Ba2ZrTiO6 in Amm2, no. 38, +2.25% [010]/[100] shear strain / DFT-LDA / m_e*: 0.71 m₀
CdZn4Te5 in I-4m2, no. 119, uniaxially strained by +0.5% along [001] / GGA-PBE / m_e*: 0.09 m₀
Y2InPb5 in I4/mmm, no. 139 / r2SCAN+SOC / bulk modulus K: 55 GPa
TaW3S4Se4 in P3m1, no. 156, +1.2% [1-100]/[11-20] shear strain / GFN1-xTB (tight binding) / mean density of states in a window of roughly ±0.4 eV centred on E_F: 0.290 states/eV per atom / strain energy: 0.583 meV per atom / shear stress: 0.884 GPa
C7Sn in P3m1, no. 156 / GFN1-xTB (tight binding) (remark: doubtful: the cell is unstable against strain in DFT) / Voigt–Reuss–Hill shear modulus: 162.2 GPa / E_Hill: 422.3 GPa / elastic modulus C11: 848.9 GPa / elastic modulus C12: 219.3 GPa / elastic modulus C13: 88.11 GPa / elastic modulus C33: 733.6 GPa
Zr2TiSnS8 in C2/m, C2/m order with 67% unlike pairs / GGA-PBEsol / theoretical energy band gap: 0.0 eV
Sc3InN4 in Pm-3m, no. 221 / GGA-PBE / Voigt–Reuss–Hill shear modulus: 130.0 GPa / E_Hill: 317.0 GPa / elastic modulus C11: 334.6 GPa / elastic modulus C12: 115.2 GPa / elastic modulus C44: 145.6 GPa
InAlP2 in R3m, no. 160, uniaxially strained by -2.4% along [11-20] / DFT-LDA / hole conductivity effective mass (directional harmonic mean): 0.257 m₀ / strain energy: 4.428 meV per atom / uniaxial tensile stress (negative in compression): -2.666 GPa
NaFeO2 in C2/m, no. 12, (100)-plane biaxial strain: +1%, cell clamped out of plane / LDA+U / maximum local spin moment: 4.149 Bohr magnetons; vs lab value: unstrained NaFeO2 (β, Pna21): ordered moment = 4.2 μB (for Fe, 290 K)
Mn3AlC in Pm-3m, no. 221 / SevenNet-l3i5 (machine-learned potential) (remark: without LO-TO splitting) / highest Γ-point phonon frequency: 763 1/cm
trigonal Se in P3121 / GGA-PBEsol (remark: doubtful: it relaxed to a cell whose proportions differ from the given one's by over 8%) / Voigt–Reuss–Hill shear modulus: 19.66 GPa / E_Hill: 48.14 GPa / elastic modulus C11: 36.91 GPa / elastic modulus C12: 10.41 GPa / elastic modulus C13: 29.11 GPa; vs lab value: shear modulus = 6.6 GPa (trigonal gray, polycrystal), Young's modulus = 24 GPa, C11 = 18.6 GPa (trigonal, single crystal, 298 K), C12 = 7.3 GPa (trigonal, single crystal, 298 K), C13 = 20.2 GPa (single crystal)
beta-SrCN2 in R-3m, no. 166 / GW (G0W0@PBE) / theoretical E_g (direct): 5.932 eV
VW3Ge4Si4 in Imm2 / GGA-PBE / mean density of states in a window of roughly ±0.4 eV centred on E_F: 0.288 states/eV per atom
In2AlAsSb2 in F222, -1.5% biaxial strain in the (001) plane / GGA-PBEsol / maximum first-shell Al–neighbour separation r_max: 3.032 Å / ε_⊥ (normal to the (001) plane): 1.201 %
L12 PdPt3 / GGA-PBEsol / mean density of states in a window of roughly ±0.2 eV centred on E_F: 1.790 states/eV per atom / Voigt–Reuss–Hill shear modulus: 71.93 GPa / E_Hill: 198.2 GPa / elastic modulus C11: 338.8 GPa / elastic modulus C12: 234.8 GPa / elastic modulus C44: 89.42 GPa
AuCrS2 in R-3m / DFT-LDA / volume per atom: 17 A^3/atom; vs lab value: AuCrS2 (R3m): volume = 18.78 Å³/atom (diffraction)
Ta2O5 in Cmmm, no. 65, uniaxially strained by +2% along [010] / GGA-PBE / volume per atom: 14 A^3/atom; vs lab value: unstrained Ta2O5 (Pmmm): volume = 12.73 Å³/atom (diffraction)
BaS in P63/mmc, +1.6% uniaxial strain along [1-100] / GW (G0W0@PBEsol) / theoretical energy band gap: 3.7 eV; vs lab value: unstrained BaS (rock salt, Fm-3m): band gap = 3.8 eV (indirect)
KBiSn2O6 in Amm2, no. 38, uniaxially strained by +2% along [010] / HSE06@PBE / theoretical E_g (direct): 3.292 eV
SiGe in R3m, no. 160 / GGA-PBE / theoretical energy band gap: 0.6 eV; vs lab value: Si0.5Ge0.5 (alloy, amorphous): optical gap = 1.45 eV (film, hydrogenated a-Si,Ge:H, about 50 at.% Ge, glow discharge, Tauc plot)
Cd2ZnTe3 in P-3m1, no. 164 / GGA-PBE / ρ: 6.861 g/cm3 / mean NN distance: 2.980 Å / unit-cell edge length a: 4.234 Å / lattice constant c: 10.49 Å / mean bond length between the Cd site and its 6 nearest neighbours: 3.050 Å
Mg2MnSe3 in C2/m, no. 12, +1% isotropic strain within the (100) plane / GGA-PBEsol (remark: doubtful) / m_e*: 0.32 m₀
MnMoCN in P-6m2, no. 187 / SevenNet-0 (machine-learned potential) (remark: without LO-TO splitting) / highest Γ-point phonon frequency: 650 1/cm
Li2CdMn3O8 in R-3m, -1.5% biaxial strain in the (11-20) plane / GGA-PBE / maximum local spin moment: 2.459 Bohr magnetons / strain energy: 2.923 meV per atom / direction-averaged in-plane stress σ_ip (positive for tension): -2.750 GPa